Simulation summary

According to GW (G0W0 from HSE06), orthorhombic thallium(I) orthovanadate in Imm2 (+1.5% strain along the [100] axis, no transverse cell relaxation) (remark: doubtful: the step to a band edge, which was taken from another method's bands, may not hold here) has a theoretical E$_{g}$ of 3.80 eV.
At the HSE level, tetragonal Ga$_{2}$S$_{2}$Te in I4$_{1}$md (+1.5% biaxial strain parallel to (110), zero out-of-plane strain) shows a theoretical E$_{g}$ of 2.99 eV.
At the HSE06+D3(BJ) level, rhombohedral PtTe in R$\bar{3}$m (+2.4% axial strain in the [1$\bar{1}$00] direction) shows a theoretical E$_{g}$ of 0.00 eV. When unstrained PtTe (R-3m) is measured, the band gap is 0 eV (a metal, no gap).
At the HISS+SOC level, tetragonal ZnAu$_{2}$Cl$_{4}$ in I$\bar{4}$2m shows a theoretical E$_{g}$ of 2.63 eV.
At the HSE level, tetragonal Mg$_{2}$K$_{2}$PAs in P4mm shows a theoretical E$_{g}$ of 2.22 eV.
At the GGA-PBEsol level, monoclinic BiCuSrTe$_{3}$ in P2$_{1}$/m (lattice parameters set to BaCuBiTe$_{3}$ values) shows a theoretical E$_{g}$ of 0.42 eV.
At the HSE level, cubic strontium fluorosilicate in Fm$\bar{3}$m (lattice parameters set to SrTiF$_{6}$ values) shows a theoretical E$_{g}$ of 8.69 eV.
At the HSE level, monoclinic ScSb$_{3}$Ga$_{4}$O$_{12}$ in P2 shows a theoretical E$_{g}$ of 2.92 eV.
According to GGA-PBEsol, tetragonal SnPtIrSc in I$\bar{4}$m2 has a theoretical E$_{g}$ of 0.00 eV.
At the HSE level, rhombohedral HfSrF$_{6}$ in R$\bar{3}$m shows a theoretical E$_{g}$ of 8.99 eV.
According to GGA-PBEsol, MgHg3S2Te2 in Amm2 (on the lattice of CdHg3S2Te2) has a theoretical E$_{g}$ of 0.00 eV.
At the HSE level, Rb2LaBiTe4 in P2/m shows a theoretical E$_{g}$ of 2.08 eV.
At the HSE06+D3(BJ) level, trigonal Pt$_{3}$SeS$_{3}$Te$_{2}$ in P3m1 (+2.4% biaxial strain parallel to (0001), zero out-of-plane strain) shows a theoretical E$_{g}$ of 0.00 eV.
According to AM05, Rb3TeF in Pm-3m (+1% biaxial strain in the (001) plane) has a theoretical E$_{g}$ of 2.04 eV.
According to r²SCAN, tetragonal Zn$_{5}$Ni$_{4}$Ir in P4/mmm has a theoretical E$_{g}$ of 0.00 eV.
At the LDA level, tetragonal Zn$_{2}$MgBeS$_{4}$ in P$\bar{4}$2m shows a theoretical E$_{g}$ of 2.71 eV.